formula  space group  system  method  remark  result  experiment
ordered RbBr0.5I0.5  P4/mmm  neutral hydrogen at an interstitial site (H_i), supercell of 32 atoms  PBE0  -  theoretical largest spacing between adjacent energy levels near the Fermi level 3.970 eV; theoretical occupied-unoccupied gap 3.970 eV; total spin moment per cell 1 Bohr magnetons; maximum spin magnetic moment on a single atom 0.333 Bohr magnetons  -
Sb6SSe4Te4  Cm  neutral missing selenium atom (v_Se) (3-fold site), supercell of 30 atoms  HSE06@PBE  -  theoretical largest spacing between adjacent energy levels near the Fermi level 0.822 eV; theoretical occupied-unoccupied gap 0.822 eV  -
dibismuth tritelluride (Bi2Te3)  R-3m  neutral missing bismuth atom (v_Bi), biaxial ε∥ = +1% on (0001), 35 atoms/cell  mBJ  -  theoretical largest spacing between adjacent energy levels near the Fermi level 0.699 eV; theoretical occupied-unoccupied gap 0.000 eV  undoped Bi2Te3 (tellurobismuthite, R-3m): band gap 0.15 eV
SnSi5  P3m1  gallium replacing silicon (Ga_Si) (site 2 of 5), 5% Ga-doped  SCAN  -  theoretical largest spacing between adjacent energy levels near the Fermi level 0.232 eV; theoretical occupied-unoccupied gap 0.000 eV  -
ordered CdAs0.5P1.5  C2  neutral cadmium interstitial (Cd_i), supercell of 24 atoms  r2SCAN meta-GGA  -  theoretical largest spacing between adjacent energy levels near the Fermi level 0.393 eV; theoretical occupied-unoccupied gap 0.000 eV  -
open-framework elemental silicon (Si24)  -  carbon substitutional (C_Si) (site 3 of 3), on 1 of 36 sublattice sites  HSE06@PBE  doubtful  theoretical largest spacing between adjacent energy levels near the Fermi level 0.699 eV  undoped Si (orthorhombic o-Si24 (CAS zeolite type), Cmcm): band gap 1.3 eV (quasidirect, approximate)
wurtzite lithium iodide  -  selenium replacing iodine (Se_I), on 1 of 18 sublattice sites  PBE0  -  theoretical largest spacing between adjacent energy levels near the Fermi level 3.676 eV; theoretical occupied-unoccupied gap 2.406 eV; total spin moment per cell 1 Bohr magnetons; maximum spin magnetic moment on a single atom 0.488 Bohr magnetons  LiI (P63mc): optical gap 6.12 eV (film, exciton spectrum)
Sn2GeSiO8  Cmm2  neutral Li interstitial, 24-atom cell  r2SCAN meta-GGA  -  theoretical largest spacing between adjacent energy levels near the Fermi level 2.532 eV; theoretical occupied-unoccupied gap 0.000 eV  -